Crystal  Space group  System  Functional  Remark  Result  experiment
post-perovskite calcium iridate  -  tantalum substitutional on iridium (Ta_Ir), site fraction 1/6  DFT (PBE)  doubtful: it includes the strain energy of another functional's geometry  substitutional energy -6.9 eV  -
RuPtGeSi  P21  neutral Si vacancy, 32-atom cell, from the pure elements  LAK  doubtful: it includes the strain energy of another functional's geometry  ΔE_f 0.6 eV  -
Rb4MoS4  P-43m, no. 215  -  DFT (PBEsol)  -  computed largest gap near E_F 1.772 eV; computed E_gap (HOMO-LUMO) 0.242 eV  -
GaAlN2  P3m1, no. 156  (11-20)-oriented surface, 7.9 Å thick film  DFT (PBEsol)  -  surface formation energy 2.1 J/m^2  -
rock salt lithium hydride  -  -  DFT (PBEsol)  -  V/N 8 A^3/atom  volume 8.45 Å³/atom (diffraction)
Pd2SeTe  P-6m2, no. 187  -  DFT (PBE)  -  unit cell dimension a 4.071 Å; lattice parameter c 5.741 Å; crystal density 8.451 g cm⁻³; average nearest-neighbor distance ⟨d_NN⟩ 2.746 Å; shortest nearest-neighbor distance 2.738 Å  -
cadmium zirconate  R32, no. 155  -  DFT (PBE)  -  low-frequency dielectric constant 25  -
SnPtS2TeSe  -  sheet  rev-vdW-DF2  doubtful: it includes the strain energy of another functional's geometry  enthalpy of mixing from the two-dimensional end members SnPtS2Se2 and SnPtS2Te2 of the same structure type 0.653 meV/atom  -